Simulation summary

Crystal; Space group; System; Theory; Remark; Result; experiment
ordered AlAs₀.₅Sb₀.₅ (11-20); P3m1; 8.4 Å thick film; PET-OMAD-S (machine-learned potential); -; surface formation energy 0.56 J/m²; -
HfSnO4; P2/c; -; PBE; -; formation energy -2.54 eV atom⁻¹; -
CSi7; R3m; H substituting for C, 1 in 4; PBEsol; -; "mean nearest-neighbor distance d_NN of the dopant site 1.528 angstrom; ΔV/V (per-atom volumes) 4.362 %"; -
zinc-blende InAs; F-43m; neutral In vacancy, 32-atom cell, As-rich; PBEsol; -; formation enthalpy 2.95 eV; -
InAlP2; P-4m2; neutral P vacancy, 32-atom cell, from the pure elements; PBEsol; -; formation enthalpy 3.31 eV; -
ordered PbS₀.₅Se₀.₅; R-3m; -; PBEsol; -; calculated minimum vertical band gap 0.178 eV; PbS0.5Se0.5 (alloy, Fm-3m): band gap 0.33 eV (300 K)
Ta₂NbN₃; P-62c; Ta(Nb)⁰ center, 36-atom cell, μ_i = μ_i(pure element); r²SCAN; doubtful: it includes the strain energy of another functional's geometry; formation enthalpy -0.05 eV; -
GeSb₂Se₂Te₂; R3m; Teᵢ⁰ center, 28-atom cell, μ_i = μ_i(pure element); PET-OMat-S (machine-learned potential); doubtful: it includes the strain energy of another functional's geometry; formation enthalpy 2.07 eV; -
Ta₂O₅ (010); Cmmm; 19.7 Å thick film; LAK; -; CBM depth below vacuum 4.40 eV; Ta2O5 (phase not stated): electron affinity 3.3 eV
Sn₂MgO₃; Cmme; -; rev-vdW-DF2; -; "lattice constant a 5.495 angstrom; lattice parameter b 16.41 angstrom; c-axis lattice parameter 4.811 angstrom; crystal density 4.742 g cm⁻³; average nearest-neighbor distance 2.115 angstrom; mean spacing of neighbouring layers 4.811 angstrom"; -
SrTiO₃; P4mm; -; MACE-MPA-0 (machine-learned potential); -; cell volume per atom 12.3 Å3/atom; SrTiO3 (Pm-3m): volume 11.85 Å³/atom (diffraction)
ordered Hf₀.₅Zr₀.₅O₂ (010); P2₁/m; 3.6 Å thick film; LDA; doubtful: it includes the strain energy of another functional's geometry; surface formation energy 1.27 J/m²; -
Ce₂RuFeSi₂; P-4m2; -; r²SCAN; doubtful; net magnetic moment μ 0.20 μB/atom; -
FeCo₂Ni; P4/mmm; -; SevenNet-l3i5 (machine-learned potential); without LO-TO splitting; highest phonon wavenumber at q = 0 (without LO–TO splitting) 348 cm^-1; -
Fe2P-type Pt₂Ge; -; -; PET-OMat-S (machine-learned potential); -; cell volume per atom 15.9 Å3/atom; -
Li₂TiF₆; P4₂/mnm; Fe(Ti) center, on 1 of 4 sublattice sites; r2SCAN+rVV10; -; "total spin magnetic moment of the cell 4 μB; largest atomic spin magnetic moment 3.159 μB"; -
SrHfCO; R3m; P(O) center, on 1 of 7 sublattice sites; LDA; doubtful; "total spin magnetic moment of the cell 0.352 μB; largest atomic spin magnetic moment 0.032 μB"; -
AuH₄CoO₄; P-1; -; HSE06; -; net magnetic moment μ 0.26 μB/atom; -
Hf2GeSiO8; I-4; -; MACE-MPA-0 (machine-learned potential); -; cell volume per atom 10.3 Å3/atom; -
beta-BiI; -; Te(I) center (site 2 of 2), on 1 of 12 sublattice sites; PBE+D3(BJ); doubtful: the moment doesn't fit the electron count, so bands are partly filled on this k-mesh; "total spin magnetic moment of the cell 0.500 μB; largest atomic spin magnetic moment 0.148 μB"; -
Na₃Cl₂Br (110); I4/mmm; 5.7 Å thick film; PBEsol; -; ionization energy 6.70 eV; -
BiPTa₂O₄S₄; Cm; sheet, number of layers: 1; HSE06; doubtful; ionization energy 6.96 eV; -
ordered In₀.₅AlGa₀.₅O₃; R3; -; MACE-MPA-0+D3(BJ) (machine-learned potential); -; "polycrystalline shear modulus in the Voigt-Reuss-Hill approximation 100.9 GPa; aggregate Young's modulus Y (VRH) 260.3 GPa; single-crystal elastic constant C11 373.6 GPa; single-crystal elastic constant C12 163.7 GPa; single-crystal elastic constant C13 118.3 GPa; single-crystal elastic constant C33 325.1 GPa"; -
Hf₃Zr₄N₇; P-1; F(N) center (next to 6 Zr), on 1 of 14 sublattice sites; SevenNet-l3i5 (machine-learned potential); -; substitutional energy -0.22 eV; -
ordered Cd₀.₇₅Mg₀.₂₅Se; R-3m; V(Cd)⁰ center (site 1 of 2), 32-atom cell, μ_i = μ_i(pure element); r²SCAN; -; formation enthalpy 2.89 eV; -
ordered InSe₀.₇₅S₀.₂₅; Pmn2₁; -; PET-MAD-S 1.6+D3(BJ) (machine-learned potential); without LO-TO splitting; highest phonon wavenumber at q = 0 (without LO–TO splitting) 283 cm^-1; -
MnP-type PtSi (010); -; 7.2 Å thick film; PBEsol; -; surface formation energy 1.72 J/m²; -
ordered Sn₀.₅Ge₀.₅S₂; I-4; In(Ge) center, on 1 of 5 sublattice sites; PBEsol; doubtful; total spin magnetic moment of the cell 0.925 μB; -
ordered Ga₀.₅Al₀.₅N; P3m1; Al(Ga)⁰ center (site 1 of 2), supercell size: 32 atoms; PBE; -; "average outward displacement of the defect's nearest neighbors -0.049 angstrom; displacement d_max of the most displaced host atom 0.062 angstrom"; -
CoNiZr2O6; R3; -; PBEsol; -; largest atomic spin magnetic moment 2.516 μB; -
trigonal SbI₃; -; -; LDA; doubtful; effective mass of electrons 0.45 m_0; -
SnMoO₅; Pmc2₁; -; r2SCAN+SOC; -; effective mass of electrons 1.50 m_0; -